compound & space group & system & functional & remark & maximum zone-center phonon frequency (no LO-TO splitting) [1/cm] & experiment \\
\hline
In$_{4}$Al$_{2}$N$_{3}$As$_{3}$ & P3m1, No. 156 & - & SevenNet-l3i5 (machine-learned potential) & without LO-TO splitting & 508 & - \\
SnGe2Si2 & R3m & - & PET-OMat-S (machine-learned potential) & without LO-TO splitting & 373 & - \\
TiSiC$_{2}$ & P3m1, No. 156 & - & PET-OMat-S (machine-learned potential) & without LO-TO splitting & 1208 & - \\
CsAuTe & Pmma, No. 51 & (001) biaxial strain, ε$_{∥}$ = -3.6%, ε$_{⊥}$ = 0 & GGA-PBEsol & without LO-TO splitting & 206 & - \\
Sr2ZrTiO6 & Fm-3m & - & MACE-MPA-0 (machine-learned potential) & without LO-TO splitting & 814 & - \\
ordered In$_{0.25}$Ga$_{0.25}$Al$_{0.5}$N & Cm, #8 & -2.4% strain applied along the [010] axis & GGA-PBEsol & without LO-TO splitting & 727 & - \\
TaSiC2 & P-4m2 & - & GGA-PBE & without LO-TO splitting & 710 & - \\
HfSiC2 & P63mc & - & r2SCAN meta-GGA & without LO-TO splitting & 857 & - \\
Ni$_{4}$CuAl$_{3}$ & P4/mmm, No. 123 & - & PET-OMat-S (machine-learned potential) & without LO-TO splitting & 391 & - \\
Mn2AuPdNi4 & Pmmm & - & MACE-MPA-0 (machine-learned potential) & without LO-TO splitting & 238 & - \\
NbS$_{2}$ & - & free-standing 2D crystal & PET-OMat-S (machine-learned potential) & without LO-TO splitting & 374 & - \\
InAlN2 & P3m1 & +2% uniaxial strain along [0001], other dimensions held & PET-OMat-S (machine-learned potential) & without LO-TO splitting & 666 & - \\
lonsdaleite Si & - & +2.4% [0001] uniaxial strain & r2SCAN meta-GGA & without LO-TO splitting & 509 & unstrained Si (4-layer polytype, P63/mmc): highest zone-centre phonon = 516 cm⁻¹ (powder, Raman at room temperature) \\
Pb2SeTe & R-3m & +1% biaxial strain in the (0001) plane & PET-OMat-S (machine-learned potential) & without LO-TO splitting & 116 & - \\
InGaAl2Sb4 & P3m1 & -1% biaxial strain in the (0001) plane & GGA-PBEsol & without LO-TO splitting & 319 & - \\
TiCu & P-6m2, No. 187 & - & RPBE & without LO-TO splitting & 239 & - \\